When TbVO4 in I41/amd is calculated with SevenNet-0 (machine-learned potential), the V/N is 13.9 Å^3/atom. Experimentally, it has a volume of 13.44 Å³/atom (diffraction).

We ran r²SCAN on InAl2P3 in P3m1 and found that its V/N is 22.1 Å^3/atom.

We ran Stillinger-Weber (force field) on Hg2STe in Pmn21 and found that its V/N is 29.0 Å^3/atom.

We ran GGA-PBEsol on Zr2TaC3 in Immm and found that its V/N is 12.1 Å^3/atom.

We ran rigid-ion Morse (force field) on tetragonal ZrSrO3 and found that its V/N is 14.1 Å^3/atom. Measurements on ZrSrO3 (Pnma) find a volume of 13.79 Å³/atom (diffraction).

When monoclinic MoHfLi2O6 in C2, No. 5 is calculated with MACE-MPA-0 (machine-learned potential), the V/N is 12.8 Å^3/atom.

We ran PET-MAD-S 1.6 (machine-learned potential) on orthorhombic ordered Ta0.25Nb0.75N in Imm2, No. 44 and found that its V/N is 10.9 Å^3/atom.

When In2GaAlSeS5 in P1 is calculated with r²SCAN, the V/N is 20.5 Å^3/atom.

We ran MACE-MPA-0 (machine-learned potential) on monoclinic SnHfO4 in P2/c, No. 13 and found that its V/N is 14.1 Å^3/atom.

We ran PW91 on tetragonal NbPO5 in P4/nmm, No. 129 and found that its V/N is 12.4 Å^3/atom. Experimentally, NbPO5 (P4/n) has a volume of 11.97 Å³/atom (298 K, diffraction).

When orthorhombic TaY3O7 in Cmcm, No. 63 is calculated with MACE-MPA-0 (machine-learned potential), the V/N is 13.6 Å^3/atom. Experimentally, TaY3O7 (C2221) has a volume of 13.17 Å³/atom (diffraction).

When Ga2TeSe in R3m is calculated with PBE+D3(BJ), the V/N is 27.2 Å^3/atom.

We ran SevenNet-l3i5 (machine-learned potential) on cubic ZnNaF3 and found that its V/N is 13.3 Å^3/atom. In experiments on ZnNaF3 (Pnma), the volume is 11.72 Å³/atom (293 K, diffraction).

We ran r²SCAN on trigonal NbV2B2C in P-3m1, No. 164 and found that its V/N is 10.3 Å^3/atom.

We ran SevenNet-l3i5+D3(BJ) (machine-learned potential) on monoclinic MoWS2Se2 in Pm, No. 6 and found that its V/N is 18.6 Å^3/atom.

We ran PET-OMat-S+D3(BJ) (machine-learned potential) on trigonal Ga3In3Sb5P in P31m, No. 157 and found that its V/N is 30.2 Å^3/atom.

When orthorhombic Zr2SiGeO8 in Pmmm, No. 47 is calculated with rigid-ion Morse (force field), the V/N is 11.0 Å^3/atom.

When Zn4Se3S in P-43m is calculated with GGA-PBE, the V/N is 22.7 Å^3/atom.

We ran PET-MAD-S 1.6 (machine-learned potential) on hexagonal ordered Sn0.5Ge0.5 in P63mc, No. 186 and found that its V/N is 29.1 Å^3/atom.

We ran LDA on orthorhombic GaAl3P3As in Amm2, No. 38 and found that its V/N is 20.6 Å^3/atom.

When monoclinic ordered Cd0.4Zn0.6O in Cm, No. 8 is calculated with MACE-MPA-0 (machine-learned potential), the V/N is 14.0 Å^3/atom.

We ran EAM (force field) on monoclinic Al3Ag in C2/m, No. 12 and found that its V/N is 16.6 Å^3/atom.

When cubic AgCs2SbCl6 is calculated with r²SCAN, the V/N is 30.7 Å^3/atom. In experiments on AgCs2SbCl6 (Fm-3m), the volume is 30.32 Å³/atom (213 K, diffraction).

We ran GGA-PBEsol on tetragonal CuLiO in I4/mmm, No. 139 and found that its V/N is 11.2 Å^3/atom. Measurements on CuLiO (I4/mmm) find a volume of 11.50 Å³/atom (diffraction).

We ran MACE-MPA-0 (machine-learned potential) on rhombohedral SnInAu2Sb2 in R3m, No. 160 (remark: doubtful: it relaxed to a cell whose proportions differ from the given one's by over 8%) and found that its V/N is 26.3 Å^3/atom.

We ran rev-vdW-DF2 on orthorhombic ordered W0.5Mo0.5Te2 in Pmma, No. 51 and found that its V/N is 25.4 Å^3/atom.

We ran GGA-PBEsol on trigonal CuCdS2 in P3m1, No. 156 and found that its V/N is 20.4 Å^3/atom.

We ran PET-OMat-S (machine-learned potential) on orthorhombic In2ScN3 in Immm, No. 71 and found that its V/N is 12.6 Å^3/atom.

When monoclinic NiIrPd2Si8 in P2/m, No. 10 is calculated with GGA-PBEsol, the V/N is 14.9 Å^3/atom.

We ran GGA-PBEsol on tetragonal ordered Zr0.5Hf0.5Se2 in I-4m2, No. 119 and found that its V/N is 25.3 Å^3/atom.

When wurtzite MgTe in P63mc, No. 186 is calculated with GGA-PBE, the V/N is 34.5 Å^3/atom. In experiments on it, the volume is 32.42 Å³/atom (diffraction).

We ran SevenNet-l3i5 (machine-learned potential) on TiMoP2 in Imm2 and found that its V/N is 14.9 Å^3/atom.